First-principles data

r2SCAN+D3(BJ) predicts that AuBr2Cs2IRb2 [Cmmm] has a volume of 46.5 Å³ per atom.
DFT-r2SCAN predicts that CN3Ti4 [Pmmm] has a volume of 9.7 Å³ per atom.
PET-OMAD-S (machine-learned potential) predicts that AuSn2Sb [R-3m] (+2% biaxial strain in the (0001) plane) has a volume of 25.3 Å³ per atom.
HSE06+D3 predicts that CS14 [R-3m] (at 6 GPa) has a volume of 20.1 Å³ per atom. When CS14 (R-3m) at ambient pressure is measured, the volume is 25.30 Å³/atom (diffraction).
rev-vdW-DF2 gives AsLa2Sb [R-3m] a volume of 32.2 Å³ per atom.
HSE12+SOC gives PbSnZn2Te4 [I-4] a volume of 36.7 Å³ per atom.
optB88-vdW gives SSeSr2 [R-3m] a volume of 29.1 Å³ per atom.
DFT-r2SCAN predicts that Na2Cu2ZrO4 [C2/m] has a volume of 12.9 Å³ per atom.
PET-OMat-S (machine-learned potential) gives NaBaAgSnS4 [I-4] (at 1 GPa) a volume of 25.8 Å³ per atom.
DFT-HSE06 gives layered perovskite F4MgRb2 (uniaxially strained by +2% along [100]) a volume of 16.7 Å³ per atom.
DFT-r2SCAN predicts that AlGaN2 [P4/mmm] has a volume of 8.9 Å³ per atom.
DFT-HSE06 predicts that In5Sn [Cmmm] has a volume of 26.8 Å³ per atom.
MACE-MPA-0 (machine-learned potential) predicts that CrHf2Mn3 [R-3m] (uniaxially strained by -1.5% along [1-100]) has a volume of 14.5 Å³ per atom.
MACE-MPA-0+D3(BJ) (machine-learned potential) gives AlIn3P2AsSb [P1] a volume of 26.8 Å³ per atom.
PET-OMat-S (machine-learned potential) predicts that RhW [Pmma] (ε_biax = +1.2% in the (010) plane) has a volume of 15.2 Å³ per atom.
r2SCAN+SOC gives CGeV2 MAX phase a volume of 11.7 Å³ per atom.
PET-OMAD-S (machine-learned potential) gives rock-salt SrO [Fm-3m] a volume of 16.8 Å³ per atom. Measurements on it find a volume of 14.99 Å³/atom (diffraction).
PET-OMat-S (machine-learned potential) predicts that Al2As2GaSb [I-4m2] (1.5 GPa) has a volume of 25.2 Å³ per atom.
DFT-HSE06 predicts that GeTi2Zn [I4/mmm] has a volume of 15.2 Å³ per atom.
PET-OMat-S (machine-learned potential) predicts that CrIr3 [Pm-3m] has a volume of 13.9 Å³ per atom.
DFT-PBEsol predicts that Na2S2Se2SiZn [Fmm2] (ε_biax = +1.2% in the (010) plane) has a volume of 24.4 Å³ per atom.
HISS gives Sc2SiTe [R3m] a volume of 23.3 Å³ per atom.
PET-OMat-S (machine-learned potential) gives NaFeI4 [I-4] a volume of 50.1 Å³ per atom.
DFT-r2SCAN predicts that Sc2BiSbSe2 [P4mm] has a volume of 25.1 Å³ per atom.
DFT-PBEsol predicts that Mg3Nb2 [R-3m] has a volume of 19.4 Å³ per atom.
DFT-r2SCAN gives beta-O3Te (uniaxially strained by -1.6% along [0001]) a volume of 11.5 Å³ per atom. In experiments on unstrained O3Te (R-3c), the volume is 11.35 Å³/atom (diffraction).
PET-OMat-S (machine-learned potential) gives Al2CoTi [Cmmm] a volume of 13.9 Å³ per atom.
DFT-r2SCAN gives HfO8Ti2Zr [Cmmm] a volume of 11.5 Å³ per atom.
DFT-PBEsol gives B1 PbSe a volume of 28.4 Å³ per atom. When it is measured, the volume is 28.71 Å³/atom (diffraction).
DFT-r2SCAN predicts that BaO6SnW [P312] has a volume of 15.8 Å³ per atom.
optPBE-vdW predicts that TaAuPtPd [I-4m2] has a volume of 16.4 Å³ per atom.
r2SCAN+D3(BJ) predicts that AlGa3TeSe2S [Pm] has a volume of 25.7 Å³ per atom.